Simulation summary

DFT-PBEsol gives Y₂Sc₂GaN₅ (R3m, rhombohedral) a mass per unit volume of 5.615 g cm⁻³, a mean distance to the closest neighbouring atom of 2.274 Å, a unit cell dimension a of 3.262 Å, a c-axis length of 39.22 Å and an average Ga-site bond length (6 nearest neighbors) of 2.212 Å.
GW (G₀W₀@PBE) predicts that Li₂HfMoO₆ (R3, rhombohedral) has a computed minimum direct band gap of 3.996 eV.
DFT-PBE predicts that ScNbO₄ (scandium niobate) (Cmmm, orthorhombic) (remark: without LO-TO splitting) has a maximum zone-center phonon frequency (no LO-TO splitting) of 778 cm^-1.
DFT-PBE gives K₄ZnP₂ (R-3m, rhombohedral) a V/N of 34.1 Å³ per atom. Experimentally, it has a volume of 34.53 Å³/atom (diffraction).
DFT (r2SCAN) gives HfTiCu₂Ge₂ (Cmmm, orthorhombic) a DOS within ~0.4 eV of E_F of 0.340 states/eV per atom.
DFT-PBEsol gives TiN (titanium nitride) a mass per unit volume of 5.522 g cm⁻³, a mean distance to the closest neighbouring atom of 2.103 Å, a unit cell dimension a of 4.206 Å and an average Ti-site bond length (6 nearest neighbors) of 2.103 Å. Experimentally, it has a density of 5.44 g/cm³ (cubic, theoretical density) and a = 4.246 Å (cubic, 298 K).
DFT-PBE predicts that Fe₃NiB₂ (Fmm2, orthorhombic) (+1.2% [100]/[010] shear strain) has a computed band gap of 0.00 eV.
DFT (LDA) gives HfWN (Cm, monoclinic) a DOS within ~0.2 eV of E_F of 0.315 states/eV per atom.
DFT-PBE gives CaMnS3 (I4/m) a net spin moment of 0.05 Bohr magnetons per atom.
PET-OMat-S (machine-learned potential) gives In (R-3m) (remark: doubtful) a V/N of 27.5 Å³ per atom. In experiments on In (I4/mmm), the volume is 26.02 Å³/atom (diffraction).
DFT (r2SCAN) gives WSeTe (R3m, rhombohedral) (remark: doubtful: it includes the strain energy of another functional's geometry) an E_f of -0.31 eV atom⁻¹.
DFT (r2SCAN) predicts that TlPbI₃ (thallium lead iodide) (Cmcm, orthorhombic) has a lowest q = 0 optical phonon frequency ν_opt (minus sign if imaginary) of 12.15 cm^-1, an average high-frequency dielectric constant of 5.878 and a n_∞ (orientational average) of 2.424.
AM05 predicts that L12 FePd3 (Pm-3m) has a DOS within ~0.2 eV of E_F of 0.870 states/eV per atom, an average Fermi velocity of 2.776 10⁵ m/s, a spin polarisation in the vicinity of the Fermi level of -48.36 % and a largest on-site spin moment of 3.340 μB. In experiments on FePd3 (Pm-3m), the ordered moment is 2.73 μB (ordered AuCu3 type, for Fe).
DFT-PBEsol predicts that a sheet of ReNbS2Te2 (+1.2% biaxial strain in its plane) has a mean distance to the closest neighbouring atom of 2.507 Å, a thickness t measured between outermost atomic centres of 3.416 Å, a shortest bond length from S to its first coordination sphere of 2.404 Å and a maximum distance from S to its first-shell neighbors of 2.467 Å.
PET-OMat-S (machine-learned potential) predicts that Gd₂CoTiO₆ (Fm-3m, cubic) (remark: without LO-TO splitting) has a maximum zone-center phonon frequency (no LO-TO splitting) of 700 cm^-1.
RPBE predicts that PbSi₇C₈ (P3m1, trigonal) (pressure: 4 GPa) has a computed band gap of 0.00 eV.
DFT-PBEsol predicts that Nb₆PtAl (P-4m2, tetragonal) has a mass per unit volume of 9.573 g cm⁻³, a mean distance to the closest neighbouring atom of 2.623 Å, a unit cell dimension a of 5.125 Å, a c-axis length of 10.30 Å and an average Nb-site bond length (14 nearest neighbors) of 2.983 Å.
SevenNet-0 (machine-learned potential) gives Cu3Au-type Pt₃Ni a polycrystalline longitudinal elastic wave velocity v_l of 4.232 km/s, a shear sound speed (polycrystalline) of 1.891 km/s and a Debye temperature derived from elastic moduli of 260.2 K.
rev-vdW-DF2 predicts that h-boron nitride (P6₃/mmc, hexagonal) (+0.75% [11-20]/[1-100] shear strain) has an E_strain of 0.541 meV atom⁻¹ and a shear component of the stress tensor of 2.564 GPa.
PET-MAD-S 1.6 (machine-learned potential) predicts that InN (indium nitride) has a bulk modulus B of 139 GPa. Experimentally, it has a bulk modulus of 144 GPa (wurtzite, X-ray diffraction).
SevenNet-0+D3(BJ) (machine-learned potential) gives Ga2SeS (P-6m2) a V/N of 23.2 Å³ per atom.
DFT-PBE predicts that Ti₃PtSi₄ (Pm, monoclinic) (ε_biax = -0.75% in the (010) plane) has a unit cell dimension a of 4.919 Å, a b lattice parameter of 3.757 Å, a c-axis length of 6.409 Å, a mass per unit volume of 6.324 g cm⁻³, a mean distance to the closest neighbouring atom of 2.475 Å and a shortest bond length from Pt to its first coordination sphere of 2.448 Å.
PET-OMat-S (machine-learned potential) predicts that L21 ScPd₂In has a polycrystalline longitudinal elastic wave velocity v_l of 4.310 km/s, a shear sound speed (polycrystalline) of 1.921 km/s and a Debye temperature derived from elastic moduli of 246.9 K.
rev-vdW-DF2 predicts that LaHgAl3 (I4mm) has a V/N of 21.8 Å³ per atom.